Calculated properties

Within GGA-PBEsol, Cd3HgS4 in P3m1 (+2% uniaxial strain along [11-20], other dimensions held) is found to have a hole mass (harmonic mean over directions) of 0.199 m_e, an energy relative to the unstrained cell of 2.238 meV/atom and a uniaxial stress, positive in tension of 1.670 GPa.

CoNi3GeSi3 in Pm was studied in MACE-MPA-0 (machine-learned potential), where its lowest optical phonon at the zone centre (negative if imaginary) equals 134.4 cm⁻¹.

Within DFT-LDA, FePt in Pm-3m (remark: not the ground state) is found to have a magnetic moment of 1.65 μB/atom. In the lab, FePt (L1_0, P4/mmm) shows a saturation moment per atom of 1.7 μB (approximate value, magnetometry).

scandium oxide (Sc$_2$O$_3$) in R3m (+1.2% [11-20] uniaxial strain) was studied in r²SCAN, where its hole mass (harmonic mean over directions) equals 0.996 m_e.

InSn$_2$N in P6$_3$/mmc was studied in MACE-MPA-0 (machine-learned potential), where its shear modulus (Hill average) equals 11.94 GPa, its Young's modulus (Hill average) equals 32.97 GPa, its elastic constant C11 equals 70.93 GPa, its elastic constant C12 equals 45.01 GPa, its elastic constant C13 equals 28.07 GPa and its elastic constant C33 equals 71.99 GPa.

MoSSe in P-6m2 was studied in GFN1-xTB (tight binding) (remark: doubtful: it relaxed to a cell whose proportions differ from the given one's by over 8%), where its electron effective mass equals 0.80 m_e.

Within rVV10, Mo$_2$TiReTe$_8$ in Pmm2 is found to have a volume of 26.8 Å³/atom.

A sheet of GeS (-0.75% biaxial strain in its plane) was studied in PBE+D3(BJ), where its energy relative to the unstrained cell equals 1.162 meV/atom and its mean in-plane stress, positive in tension equals -0.627 N/m.

Within PBE0@PBE, magnesium oxide (MgO) in Fm-3m is found to have a calculated band gap of 7.31 eV. Experimentally, it has a band gap of 7.8 eV (magnesia).

Within GGA-PBEsol, zinc-blende GaN in F-43m is found to have a shear modulus (Hill average) of 106.6 GPa, a Young's modulus (Hill average) of 269.0 GPa, an elastic constant C11 of 271.1 GPa, an elastic constant C12 of 146.9 GPa and an elastic constant C44 of 153.0 GPa. In the lab, GaN (F-43m) shows a C11 of 285 GPa (4.7 K, picosecond acoustics). In the lab, GaN (F-43m) shows a Young's modulus of 293 GPa (film, Berkovich nanoindentation), a C12 of 149 GPa (film, 515 nm, 295 K, surface Brillouin scattering) and a C44 of 157.7 GPa (film, 515 nm, 295 K, surface Brillouin scattering). In the lab, GaN (hexagonal, P63mc) shows a shear modulus of 121 GPa (Voigt average of measured single-crystal stiffnesses).

Within r2SCAN+rVV10, FeIr3 in Pm-3m (remark: not the ground state) is found to have a magnetic moment of 0.90 μB/atom.

Within GGA-PBEsol, Li6SbBi in R-3m (+1% biaxial strain in the (0001) plane) is found to have an electron effective mass of 0.34 m_e.

B20-type manganese monogermanide was studied in r²SCAN (remark: doubtful), where its density of states within about 0.2 eV of the Fermi level equals 0.407 states/eV per atom.

Within PBE+D3(BJ), β-InSe in P63/mmc (at 2 GPa) is found to have a volume of 27.6 Å³/atom.

Lu2Si2O7 in C2/m was studied in GGA-PBEsol (remark: without LO-TO splitting), where its highest zone-center phonon equals 1088 cm-1.

Within TPSS, HfPdSi in Pnma (remark: doubtful: it includes the strain energy of another functional's geometry) is found to have a formation energy of -0.99 eV/atom.

alpha-Sr2VO4 in I4/mmm was studied in GGA-PBEsol, where its formation energy equals -2.89 eV/atom.

cubic perovskite yttrium orthoaluminate in Pm-3m was studied in GGA-PBEsol, where its calculated band gap equals 2.82 eV.

Within GGA-PBEsol, Al$_2$AgCo in P4/mmm (+2% [001] uniaxial strain, lateral dimensions fixed) is found to have a calculated band gap of 0.00 eV.

Within GGA-PBE, AuCoFeCu in Pmm2 (+1.6% biaxial strain in (001), no Poisson relaxation) (remark: doubtful) is found to have an energy relative to the unstrained cell of 5.410 meV/atom.

Within GGA-PBE, Ta$_2$Se$_8$I in I422 is found to have a lattice constant a of 9.789 Å, a lattice constant c of 12.98 Å, a density of 5.984 g/cm³ and a mean distance to the nearest neighbour of 2.545 Å. Experimentally, it has a = 9.59 Å (high-temperature tetragonal chain structure, diffraction).

NiCuSe2S2 in P2/m was studied in r²SCAN, where its density of states within about 0.2 eV of the Fermi level equals 0.526 states/eV per atom.

Ni$_4$SiGe$_3$ in Pm (+2% [010] uniaxial strain) was studied in GGA-PBEsol, where its volume equals 12.8 Å³/atom.

PtSnTaS$_6$ in P3m1 (under 1 GPa pressure) was studied in DFT-LDA, where its volume equals 18.7 Å³/atom.